First-principles data

- Y3O in P6322, hexagonal, on the lattice of Sc3O: DFT (PBEsol) bulk resistivity at room temperature 71.9 μΩ-cm
- BaCuP in I41md, tetragonal: vdW-DF2 cell volume per atom 25.7 Å^3/atom
- ZrAuBr6 in P-1, triclinic: r2SCAN+D3(BJ) calculated density 5.386 g/cm3, avg. NN distance rNN 2.570 Å, unit-cell parameter a 6.336 Å, unit cell dimension b 6.815 Å, c-axis length 6.978 Å, mean distance between the Br site and its first-shell neighbors 2.614 Å
- NbPtGe in P63mc, hexagonal: r2SCAN+rVV10 cell volume per atom 16.3 Å^3/atom
- Cu3In in I4/mmm: DFT (PBEsol) (remark: without LO-TO splitting) ω_max(Γ) 215 cm-1
- half-Heusler titanium cobalt antimonide in F-43m, cubic, +0.8% biaxial strain in the (001) plane: DFT (PBEsol) elastic strain energy 1.873 meV per atom, half-trace of the in-plane stress tensor (compression negative) 2.472 GPa
- ZnMn4S2Te3 in R3m, on the lattice of ZnCd4S2Te3: r2SCAN meta-GGA largest local magnetic moment (spin contribution) 4.647 μ_B
- LuRh2PtB in P4/mmm, tetragonal: rev-vdW-DF2 bulk elastic modulus 202 GPa
- ordered In0.2Al0.8As0.6P0.4 in Imm2, orthorhombic: LAK theoretical minimum direct band gap 1.930 eV
- tetradymite-type Te2Bi2Se in R-3m, rhombohedral: DFT-LDA theoretical minimum direct band gap 0.153 eV [measured: band gap 0.3 eV (kawazulite, rhombohedral tetradymite-type, single crystal, 295 K, infrared reflectance with Kramers-Kronig analysis)]
- Zn2SbBr in P-4m2, tetragonal: DFT (PBEsol) isotropic shear modulus μ (Hill approximation) 16.79 GPa, Hill-averaged Young's modulus 43.34 GPa, elastic stiffness constant C11 78.51 GPa, elastic stiffness constant C12 19.45 GPa, elastic stiffness constant C13 26.28 GPa
- Ni4Au in R-3m, rhombohedral, at 8 GPa: DFT (PBEsol) frequency of the lowest Γ-point optical mode (negative values denote imaginary frequencies) 62.98 cm-1
- W6AlGe in Pm-3: MACE-MPA-0 (machine-learned potential) cell volume per atom 15.4 Å^3/atom
- Ti3Sn in Pm-3m, cubic: DFT (PBEsol) density of states N(E) averaged over approximately EF ± 0.2 eV 1.458 states/eV per atom, ⟨vF⟩ 1.908 10⁵ m/s
- Cu2SiS3 in Cmc21, -1% uniaxial strain along [100]: DFT (PBEsol) elastic strain energy 0.581 meV per atom, longitudinal stress in uniaxial tension (+) or compression (−) -1.087 GPa
- CdMg3Se3Te in R3m: mTASK (remark: doubtful) harmonic mean of the directional hole effective masses 0.579 m_e
- Mg2Hg4Se5S in Cm, monoclinic: r2SCAN meta-GGA cell volume per atom 27.8 Å^3/atom
- ordered Cs0.25Rb0.75CN in Fmm2, orthorhombic: N12 average electron effective mass 1.23 m_e
- Au2Zn in C2/m, monoclinic: HSE06 hybrid DFT theoretical band gap Eg 0.00 eV
- silver metaniobate in P4mm, tetragonal: DFT (PBEsol) strong-absorption onset (α = 10 μm⁻¹) 2.599 eV, power reflection coefficient at 589 nm 25.28 %, index of refraction at 589 nm 3.013, extinction coefficient k at 589 nm 0.159, index of refraction at 193 nm 1.512, extinction coefficient k at 193 nm 1.309
- ScNiCu in Cmcm, orthorhombic: N12 cell volume per atom 14.4 Å^3/atom
- IrAsTe in Pca21, orthorhombic: DFT (PBEsol) harmonic mean of the directional hole effective masses 0.336 m_e, isotropic shear modulus μ (Hill approximation) 96.53 GPa, Hill-averaged Young's modulus 240.2 GPa, Voigt-Reuss-Hill Poisson ratio ν_VRH 0.244, speed of sound (longitudinal, polycrystalline) 5.054 km/s
- CuC2NH2I in P-1, triclinic: rVV10 cell volume per atom 15.1 Å^3/atom
- Ca5As5P3 in Cm, monoclinic: DFT (PBEsol) heat of formation -0.88 eV/atom
- CsBeBrCl2 in Cc, monoclinic, +1.2% uniaxial strain along [100]: r2SCAN meta-GGA theoretical band gap Eg 5.80 eV
- ordered In0.5Ga0.5N in R-3m, rhombohedral, +1.6% biaxial strain in the (10-10) plane: r2SCAN meta-GGA unit-cell parameter a 3.130 Å, c-axis length 15.72 Å, calculated density 7.835 g/cm3, avg. NN distance rNN 2.156 Å, shortest center-to-vertex distance in the In coordination polyhedron 2.313 Å, longest In bond length in the first coordination shell 2.315 Å
- La2CuZnAl6 in P4mm, tetragonal: HSE06 hybrid DFT theoretical band gap Eg 0.00 eV
- ordered Pb2CdSe2.5Te0.5 in P-3m1, trigonal: BEEF-vdW harmonic mean of the directional hole effective masses 0.268 m_e
- HfZrTiO6 in P3m1, trigonal: rVV10 frequency of the lowest Γ-point optical mode (negative values denote imaginary frequencies) -242.4 cm-1
- ScZrRh2 in Fm-3m, cubic: DFT (PBEsol) cell volume per atom 16.8 Å^3/atom
- La2Ge2Se in R-3m, rhombohedral, +0.75% shear strain between [0001] and [11-20]: r2SCAN meta-GGA density of states N(E) averaged over approximately EF ± 0.2 eV 0.350 states/eV per atom, elastic strain energy 0.202 meV per atom, shear stress σs 0.332 GPa
- Cd2InN in R-3m: DFT (PBEsol) density of states N(E) averaged over approximately EF ± 0.2 eV 0.405 states/eV per atom, ⟨vF⟩ 5.174 10⁵ m/s, isotropic shear modulus μ (Hill approximation) 26.58 GPa, Hill-averaged Young's modulus 70.26 GPa, elastic stiffness constant C11 101.8 GPa, elastic stiffness constant C12 47.45 GPa